Calculated properties

With PBE, we obtain for rock-salt ZrN (+3% uniaxial strain parallel to [001]) a volume per atom of 12.4 Å³ per atom. In experiments on unstrained ZrN (Fm-3m), the volume is 11.99 Å³/atom (diffraction).
With PBE, we obtain for Hg1 Se2 Zn1 (#156) (biaxial ε_∥ = -0.8%, (0001) plane) a volume per atom of 26.7 Å³ per atom.
With rSCAN, we obtain for Al2 In1 N4 Sc1 (#156) (biaxial ε_∥ = -2.25%, (11-20) plane) a volume per atom of 12.3 Å³ per atom.
With rev-vdW-DF2, we obtain for Mo2W2Se5Te3 (P3m1) a volume per atom of 22.2 Å³ per atom.
With PET-MAD-S 1.6 (machine-learned potential), we obtain for Al1 In1 Sb2 (#8) (biaxial ε_∥ = +0.75%, (010) plane) a volume per atom of 32.4 Å³ per atom.
Calculations on Ba2 O6 Sn1 Ti1 (#123) (biaxial ε_∥ = -0.8%, (100) plane) with PET-MAD-S 1.6 (machine-learned potential) yield a volume per atom of 13.3 Å³ per atom.
Calculations on Au1 Pd1 Sn2 (#164) (+1.5% uniaxial strain parallel to [0001]) with PET-OMat-S (machine-learned potential) yield a volume per atom of 22.2 Å³ per atom.
Calculations on IrCoCu4Al6 (P2/m) (at 4 GPa) with PBEsol yield a volume per atom of 13.2 Å³ per atom.
Calculations on MgCu2O4 (R3m) with PBE yield a volume per atom of 10.5 Å³ per atom.
With PET-OMAD-S (machine-learned potential), we obtain for Au1 Ga1 Sc1 Y1 (#215) a volume per atom of 20.4 Å³ per atom.
Calculations on wurtzite GaAs (P63mc) (+3.6% uniaxial strain along [11-20]) with r2SCAN yield a volume per atom of 23.2 Å³ per atom. Measurements on unstrained GaAs (F-43m) find a volume of 22.59 Å³/atom (diffraction).
With PBE, we obtain for TlAuNSb (R3m) (at 3 GPa) a volume per atom of 22.3 Å³ per atom.
Calculations on CuAl2-type Ta2Ni (#140) with PBE yield a volume per atom of 15.7 Å³ per atom. In the lab, it shows a volume of 15.55 Å³/atom (diffraction).
With PBEsol, we obtain for Al1 Hf1 Zn2 (#123) a volume per atom of 15.9 Å³ per atom.
Calculations on N2 Zr3 (#167) (biaxial ε_∥ = -1%, (10-10) plane) with r2SCAN yield a volume per atom of 14.3 Å³ per atom.
With PBE, we obtain for B2 TiPt (#221) a volume per atom of 16.0 Å³ per atom. As measured, it has a volume of 16.26 Å³/atom (diffraction).
With rigid-ion Morse (force field), we obtain for Mg1 O4 Zn3 (#9) (biaxial ε_∥ = -2%, (001) plane) a volume per atom of 11.6 Å³ per atom.
Calculations on GeZrO4 (Cmmm) (-1% uniaxial strain along [010]) with WC yield a volume per atom of 11.1 Å³ per atom. In experiments on unstrained GeZrO4 (I41/a), the volume is 10.41 Å³/atom (diffraction).
With optB88-vdW, we obtain for ZB InP a volume per atom of 26.4 Å³ per atom. In the lab, InP (F-43m) shows a volume of 25.27 Å³/atom (diffraction).
With PET-OMat-S (machine-learned potential), we obtain for Cd3 S5 Zn2 (#160) (-1% uniaxial strain parallel to [11-20]) a volume per atom of 23.6 Å³ per atom.
Calculations on As1 Ga2 In2 P3 (#160) (+3% uniaxial strain parallel to [0001]) with GFN1-xTB (tight binding) yield a volume per atom of 24.7 Å³ per atom.
With vdW-DF-cx, we obtain for CdMnS2 (Cm) a volume per atom of 23.2 Å³ per atom.
With PBE+D3(BJ), we obtain for W3VS8 (Pmm2) (+0.8% uniaxial strain along [100]) a volume per atom of 17.2 Å³ per atom.
With PBE+D3, we obtain for Al2 Si2 Sr1 (#164) (under 3 GPa pressure) a volume per atom of 21.3 Å³ per atom.